AgCuAl3 (I4mm), (110) surface, 5.9 Å film
functional: r2SCAN+D4
density of states within about 0.2 eV of the Fermi level: 0.473 states/eV per atom

intermetallic Nb$_3$Fe$_7$CoAl (P3m1, trigonal), neutral Nb vacancy defect (next to 12 Fe and 4 Nb), 36 atoms per supercell
functional: PBEsol+DMFT
remark: not the ground state
largest lasting moment of a d shell in the paramagnet: 1.119 μB
largest instantaneous moment of a d shell: 2.082 μB

SrAuAs (P-6m2), Hg substituting for Au (site 2 of 2), 1 in 12
functional: optB86b-vdW
remark: doubtful: it includes the strain energy of another functional's geometry
substitution energy: 0.97 eV

(100)-oriented intermetallic BaIrPtGa$_2$ surface (P4/nmm, tetragonal), film thickness 6.6 Å
functional: r2SCAN-L
calculated band gap: 0.00 eV

OsCd$_2$C$_6$N$_6$ (P$\bar{3}$1m, trigonal), neutral N vacancy defect, 30 atoms per supercell
functional: HSE06
calculated widest gap near the Fermi level: 1.488 eV
calculated gap between filled and empty levels: 1.388 eV
net spin moment of the cell: 1 μB
largest spin moment on one atom: 0.335 μB

Ca4Pd2N (I4/mmm)
functional: vdW-DF2
remark: doubtful: it includes the strain energy of another functional's geometry
energy of formation: -0.87 eV/atom

(110)-oriented fergusonite LaNbO$_4$ surface, film thickness 9.8 Å
functional: HSE06
ionization energy: 6.16 eV

intermetallic MnRh$_6$Al$_5$ (Cmmm, orthorhombic)
functional: HSE12s
calculated band gap: 0.00 eV

(10$\bar{1}$0)-oriented NiAs-type CoS surface, film thickness 8.6 Å
functional: MS-PBEl
calculated band gap: 0.00 eV

intermetallic Cu$_2$Al (I4$_1$/amd, tetragonal)
functional: r2SCAN
calculated band gap: 0.00 eV

rhombohedral LaAlO3 (R-3c), Pb substituting for Al, 25% Pb
functional: AM05
calculated widest gap near the Fermi level: 2.025 eV
calculated gap between filled and empty levels: 0.000 eV
observed: undoped LaAlO3 (R-3c): band gap = 5.6 eV (single crystal, optical measurement)

K2SBr3Cl3 (Fmm2)
functional: WC
volume: 27.3 Å³/atom